Simulation summary

anti-Ruddlesden-Popper Ca4Sb2O in I4/mmm; r²SCAN+rVV10; volume 25.2 Å³ per atom [lab value: volume = 25.53 Å³/atom (diffraction)]
Ti₃AlN in C2/m; DFT (r2SCAN); volume 13.9 Å³ per atom
Ba₂InF₇ in P2₁/c; DFT (r2SCAN); volume 16.1 Å³ per atom
SrPd₄In₆ in I-42m; DFT (r2SCAN); volume 22.5 Å³ per atom
Mg₃Ga₂Al₂ in Immm; DFT (r2SCAN); volume 18.6 Å³ per atom
Ca₅CuZn₄ in P4/mmm; DFT (r2SCAN); volume 23.9 Å³ per atom
C₈H₁₈N₃S₃V in P2₁; r²SCAN+rVV10; volume 9.4 Å³ per atom
cubic elpasolite Cs₂KYF₆; DFT (r2SCAN); volume 21.0 Å³ per atom [lab value: volume = 21.06 Å³/atom (diffraction)]